Simulation summary

Calculations on a freestanding sheet of SnSb2Te4 (strained +3% along both in-plane axes) with revPBE+D3 yield an electron effective mass of 0.11 electron masses. Calculations on ferroelectric orthorhombic zirconium dioxide (biaxially strained by +1% in the (001) plane, cell otherwise fixed) with PET-OMAD-S (machine-learned potential) yield a lowest optical phonon at the zone centre (negative if imaginary) of 127.1 cm⁻¹. With PBE+D3(BJ), we obtain for monoclinic V2SbAsS6 in Cm, no. 8 a formation energy of -0.48 eV per atom. With PET-MAD-S 1.6 (machine-learned potential), we obtain for half-Heusler ZrPdSn a volume of 21.4 Å³ per atom. When it is measured, the volume is 21.05 Å³/atom (diffraction).